Calculated properties

At the PET-OMAD-S (machine-learned potential) level, TaPtSi2 (#31) shows a bulk elastic modulus of 197 GPa.
According to SevenNet-l3i5 (machine-learned potential), SrTi2HfO6 (#155) has a volume of 11.8 A^3/atom.
At the SCAN level, Ba2BiTaO6 (#123) shows a calculated E_gap of 0.00 eV. When Ba2BiTaO6 (R-3) is measured, the band gap is 3.2 eV (film, 40 nm, optical absorption).
According to MACE-MPA-0 (machine-learned potential), CrHfCN (#123) has a volume of 10.4 A^3/atom.
At the PET-MAD-S 1.6 (machine-learned potential) level, Ba2CaWSe6 (#87) (remark: without LO-TO splitting) shows a highest Γ-point phonon frequency of 256 1/cm.
According to PBEsol, InAgBr2 (#160) (at a pressure of 1 GPa) has a volume change of -6.385 %.
According to PBEsol, NiAl2 (P-3m1) (-1.6% uniaxial strain along [0001]) (remark: without LO-TO splitting) has a highest Γ-point phonon frequency of 376 1/cm.
According to PBEsol, Ge3Si5 (#8) (+0.75% uniaxial deformation along [100]) has a lowest optical phonon frequency at Γ (imaginary shown as negative) of 76.09 1/cm.
At the vdW-DF-cx level, B33 CuZr shows a calculated E_gap of 0.00 eV.
At the PBE+D3(BJ)+U level, wurtzite cuprous chloride shows a calculated E_gap of 2.17 eV. In the lab, CuCl (F-43m) shows a band gap of 3.4 eV (direct).
According to PBE+D3(BJ), AgGaOSe (Pmm2) (at 2 GPa) (remark: doubtful) has a mean Fermi velocity ⟨v_F⟩ of 6.018 10⁵ m/s.
At the rVV10 level, FeTaSe4 (#187) (ferromagnetic (0001) planes stacked antiferromagnetically) shows a cell length a of 3.447 Å, a unit cell dimension c of 12.45 Å, a ρ_calc of 7.163 g/cm³ and a mean distance to the closest neighbouring atom of 2.541 Å.
According to PBE, VMoS5 (#107) has a ρ_calc of 2.383 g/cm³, a mean distance to the closest neighbouring atom of 2.219 Å, a cell length a of 6.251 Å, a unit cell dimension c of 10.96 Å and an average distance from the S site to its 2 nearest neighbors of 2.260 Å.
According to r²SCAN, NiAs2 (nickel diarsenide) (#205) (with the lattice vectors of PtAs2) has a lowest optical phonon frequency at Γ (imaginary shown as negative) of 96.71 1/cm.
According to PBEsol, BeSnO2 (#122) (with the lattice vectors of BeZnO2) has a mean distance to the closest neighbouring atom of 1.699 Å and an average distance from the Sn site to its 4 nearest neighbors of 2.201 Å.
According to PBEsol, fluorite cadmium(II) fluoride (#225) has an isotropic Poisson ratio (VRH) of 0.372, a longitudinal sound velocity v_l (polycrystalline) of 4.849 km s⁻¹, a v_t (polycrystal) of 2.188 km s⁻¹ and a Debye temperature derived from elastic moduli of 312.8 K. Measurements on it find a Poisson's ratio of 0.36 (fluorite, 295 K, Hill average of single-crystal constants, ultrasonic pulse), a longitudinal speed of sound of 4.838 km/s (fluorite, 295 K, Hill average of single-crystal constants, ultrasonic pulse), a transverse speed of sound of 2.26 km/s (fluorite, 295 K, Hill average of single-crystal constants, ultrasonic pulse) and a Debye temperature of 317 K (CaF2 type, 298 K, diffraction, X-ray Debye-Waller factors).
According to PBE+D3(BJ), ZrTe2 (zirconium ditelluride) (#164) has an electronic DOS in a window of about ±0.2 eV centered on the Fermi energy of 0.338 states/eV per atom, a mean Fermi velocity ⟨v_F⟩ of 5.354 10⁵ m/s, a Voigt–Reuss–Hill shear modulus of 25.63 GPa, a VRH Young's modulus of 61.43 GPa, an elastic stiffness coefficient c11 of 74.82 GPa and an elastic stiffness coefficient c12 of 14.64 GPa.
According to LDA, Li2AuGa (#216) (at a pressure of 5 GPa) has an electronic DOS in a window of about ±0.2 eV centered on the Fermi energy of 0.271 states/eV per atom and a mean Fermi velocity ⟨v_F⟩ of 11.00 10⁵ m/s.
At the PBEsol level, Sn3SiO8 (#148) ((0001) biaxial strain, ε = -0.5%) (remark: doubtful) shows a hole conductivity effective mass (directional harmonic mean) of 2.806 m_0.
At the HSE06@PBE level, a 2D form of SnSe (tin(II) selenide) (biaxial in-plane strain ε = -0.75%) shows a calculated lowest direct bandgap of 1.127 eV.
At the PBE level, Mo3Zr2N5 (#166) (with the lattice vectors of Hf3Zr2N5) shows an electronic DOS in a window of about ±0.2 eV centered on the Fermi energy of 0.548 states/eV per atom.
At the rev-vdW-DF2 level, SnGeSSe (#11) ((001) biaxial strain, ε = -1%) shows a volume of 23.7 A^3/atom.
At the r²SCAN level, Ni2Cu3Al3 (#99) shows a volume of 12.3 A^3/atom.
At the r²SCAN level, WFeB (#69) (remark: doubtful: it includes the strain energy of another functional's geometry) shows a heat of formation of -0.11 eV/atom.